Calculated properties

## Hf2Zr2C (P4mm, #99), 2/2 superlattice
DFT (PBEsol) results
near-Fermi-level density of states (DOS, window half-width ≈ 0.4 eV): 1.109 states/eV per atom

## RuBC (Pmm2, #25), 1/1 superlattice
MACE-MPA-0 (machine-learned potential) results
atomic volume: 8.6 Å^3/atom

## YNi2SiGe (Pma2, #28), 2/2 superlattice
MACE-MPA-0 (machine-learned potential) results
VRH shear modulus G: 53.45 GPa
Young's modulus E in the Hill approximation: 139.5 GPa
polycrystalline Poisson's ratio ν (Hill average): 0.304
longitudinal acoustic velocity (polycrystalline average): 5.392 km/s
transverse acoustic velocity vT in polycrystalline form: 2.859 km/s
Debye temperature from elastic constants: 380.8 K

## Ti2TaMoCu2 (P21/m), 2 + 2 superlattice
DFT (PBEsol) results
formation energy: -0.14 eV/atom

## Ti4CrWAl4 (P4/m)
PBEsol+DMFT results
maximum long-time d-shell magnetic moment in the paramagnetic phase: 3.863 Bohr magnetons
instantaneous d-shell moment (maximum over sites): 4.030 Bohr magnetons

## Hg2SnGeAs2P2 (P-4, #81), 2/2 superlattice
DFT (PBEsol) results
formation energy: 0.03 eV/atom

## Ba3PtPd8 (R-3m, #166)
r²SCAN+SOC results
near-Fermi-level density of states (DOS, window half-width ≈ 0.4 eV): 0.618 states/eV per atom

## Hf3Zr3Ru4Ir2 (P4/mmm), 1 + 1 superlattice
r²SCAN+rVV10 results
remark: doubtful: it includes the strain energy of another functional's geometry
formation energy: -0.85 eV/atom

## CoTeS (Pmn2_1, #31)
r2SCAN meta-GGA results
formation energy: -0.28 eV/atom

## AlGaN2 (R3m, #160), 2/2 superlattice
r2SCAN meta-GGA results
bulk modulus: 205 GPa

## Cu2As2SeS (Pmc21), 1 + 1 superlattice
HSE06 hybrid DFT results
remark: doubtful
theoretical band-gap energy: 0.44 eV

## scheelite-type BaMoO4 (I41/a)
DD-r²SCANH results
theoretical band-gap energy: 7.04 eV
observed: optical gap = 4.3 eV (scheelite, powder, solid-state synthesis at 900 C, crystallite size 154 nm, UV-Vis absorption)

## LiCuAl2Se4 (I-4, #82)
PET-OMat-S (machine-learned potential) results
atomic volume: 22.8 Å^3/atom

## Mn2Rh2Co2AlGa (P-4m2, #115), 1/1 superlattice
DFT-LDA results
formation energy: -0.35 eV/atom

## ZrNbMo2Ge2 (Pmn2_1, #31)
HISS results
atomic volume: 16.4 Å^3/atom

## UCo2Ni2Sn (Imm2, #44), 1/1 superlattice
DFT-LDA results
reflectance at 589 nm: 58.73 %
refractive index at 589 nm: 3.712
absorption index k at 589 nm: 3.712
refractive index at 193 nm: 1.389
absorption index k at 193 nm: 2.351

## CoCu2 (Cmcm, #63)
SCAN+rVV10 results
near-Fermi-level density of states (DOS, window half-width ≈ 0.4 eV): 0.462 states/eV per atom
spin polarisation near the Fermi level: -34.24 %
largest atomic spin magnetic moment: 1.838 Bohr magnetons

## Nb2Mo5W5 (P2/m), 1 + 1 superlattice
r²SCAN+SOC results
theoretical band-gap energy: 0.00 eV

## TiMoSe2Te2 (P3m1, #156)
r²SCAN+rVV10 results
near-Fermi-level density of states (DOS, window half-width ≈ 0.4 eV): 0.403 states/eV per atom

## anatase-type zirconium oxide
rigid-ion Morse (force field) results
atomic volume: 14.2 Å^3/atom
observed: ZrO2 (P21/c): volume = 11.73 Å³/atom (298 K, diffraction)

## CoVSe3 (P21/m)
LAK results
remark: doubtful: it includes the strain energy of another functional's geometry
formation energy: -0.44 eV/atom

## CoSe, sheet
rVV10 results
work function Φ: 4.54 eV

## K2CeI5Br (Cm, #8)
r2SCAN meta-GGA results
mean separation ⟨d⟩ between potassium and its 12 closest neighbors: 4.115 angstrom

## post-perovskite sodium zinc fluoride
DFT (PBEsol) results
formation energy: -2.48 eV/atom
observed: NaZnF3 (Pnma): formation enthalpy = -1341 kJ/mol (powder, 298 K, quantitative DTA of the reaction NaF + ZnF2)